{"compound": "HfMoO5", "space_group": "Pm", "system": "-3% uniaxial strain along [100]", "method": "HSE06@PBE", "calculated minimum direct energy gap [eV]": 2.157}
{"compound": "CrNbVN3", "space_group": "P-62m", "method": "PBEsol", "remark": "doubtful: it includes the strain energy of another functional's geometry", "ΔH_f [eV per atom]": -1.05}
{"compound": "2H-PbI2", "space_group": "P-3m1", "experiment": "static permittivity = 21 (hexagonal)", "method": "PBE+D3(BJ)", "static dielectric constant κ": 16.6}
{"compound": "SnCdZn2O4", "space_group": "P1", "method": "PBE", "volume [Å^3/atom]": 14.8}
{"compound": "RuCo2NiSi8", "space_group": "C2/m", "method": "LAK", "remark": "doubtful: it includes the strain energy of another functional's geometry", "ΔH_f [eV per atom]": -0.19}
{"compound": "GeSi2", "space_group": "C2/m", "system": "[100] axis strained uniaxially by +2.4%", "method": "MACE-MPA-0 (machine-learned potential)", "lowest optical-branch frequency at the BZ center (negative for an imaginary mode) [cm⁻¹]": 110.7}
{"compound": "Li2MgTl", "space_group": "Fm-3m", "method": "LDA (VWN)", "D(E) averaged from about 0.2 eV below to about 0.2 eV above E_F [states/eV per atom]": 0.308, "avg. Fermi velocity v_F [10⁵ m/s]": 10.09}
{"compound": "LiInTi2O6", "space_group": "R3", "method": "PBEsol", "calculated minimum direct energy gap [eV]": 3.375}
{"compound": "ScNbO4", "space_group": "P-4m2", "method": "PBEsol", "volume [Å^3/atom]": 10.4}
{"compound": "LaMnSbO", "space_group": "P4/nmm", "system": "on the lattice of LaZnSbO", "experiment": "unstrained LaMnSbO (P4/nmm): ordered moment = 3.45 μB (for Mn, 1.5 K, neutron powder diffraction)", "method": "r2SCAN", "D(E) averaged from about 0.2 eV below to about 0.2 eV above E_F [states/eV per atom]": 0.373, "spin polarization P close to the Fermi level [%]": -45.95, "largest single-site spin moment (m_max) [μB]": 4.087}
{"compound": "Ti2CN", "space_group": "P-3m1", "method": "MACE-MPA-0 (machine-learned potential)", "volume [Å^3/atom]": 9.8}
{"compound": "potassium palladium(II) chloride", "space_group": "P4/mmm", "system": "+1.2% (100) biaxial strain", "experiment": "unstrained K2PdCl4 (P4/mmm): volume = 28.77 Å³/atom (diffraction)", "method": "r2SCAN", "volume [Å^3/atom]": 29.6}
{"compound": "ordered CoNiSi0.5Ge0.5", "space_group": "P3m1", "method": "MS2", "net spin moment [μB/atom]": 0.37}
{"compound": "B1 aluminium arsenide", "system": "+3% (001) biaxial strain", "experiment": "unstrained AlAs (cubic, F-43m): density = 3.76 g/cm³ (300 K)", "method": "PBEsol", "ρ [g/cm³]": 4.463, "average nearest-neighbor distance [Å]": 2.592, "shortest As nearest-neighbour distance [Å]": 2.592, "maximum distance from As to its first-shell neighbors [Å]": 2.704, "out-of-plane strain ε_⊥ for the (001) orientation [%]": -1.273}
{"compound": "PbCdSSe", "space_group": "R3m", "system": "at 1 GPa", "method": "PET-OMat-S (machine-learned potential)", "volume [Å^3/atom]": 24.8}
{"compound": "V6PbGe", "space_group": "P-6m2", "method": "optB86b-vdW", "remark": "doubtful: it includes the strain energy of another functional's geometry", "ΔH_f [eV per atom]": 0.05}
{"compound": "Cu2SnP2Cl2", "space_group": "Fmm2", "method": "LDA", "calculated band gap E_g [eV]": 0.00}
{"compound": "gallia", "space_group": "Pbcn", "system": "+1.2% (001) biaxial strain", "experiment": "unstrained Ga2O3 (C2/m): volume = 10.44 Å³/atom (273 K, diffraction)", "method": "SevenNet-0 (machine-learned potential)", "volume [Å^3/atom]": 9.9}
{"compound": "Rb2SnI6", "space_group": "Fm-3m", "system": "+1.2% biaxial strain in the (001) plane", "method": "PBE", "remark": "doubtful: the gap is so narrow that the bands may be crossed or inverted", "calculated band gap E_g [eV]": 0.14}
{"compound": "Mg6ZnO7", "space_group": "R-3m", "system": "ε = +2% along [11-20], all other strain components zero", "method": "HSE06+D4", "calculated minimum direct energy gap [eV]": 5.228}
{"compound": "ordered In0.5Ga0.25Al0.25As0.5P0.5", "space_group": "Pmm2", "system": "+3% shear, axes [100] and [010]", "method": "LDA", "effective mass of electrons [m₀]": 0.07}
{"compound": "Pb7S5Te2", "space_group": "C2/m", "method": "LDA", "remark": "doubtful: the gap is so narrow that the bands may be inverted", "harmonic average of the effective mass of holes over crystal directions [m₀]": 0.118}
{"compound": "ScGa2AlO6", "space_group": "P4/mmm", "method": "rSCAN", "D(E) averaged from about 0.2 eV below to about 0.2 eV above E_F [states/eV per atom]": 0.538}
{"compound": "CsSb4F13", "space_group": "I-4", "experiment": "CsSb4F13 (I4/m): volume = 17.51 Å³/atom (diffraction)", "method": "PBE+D3(BJ)", "volume [Å^3/atom]": 17.2}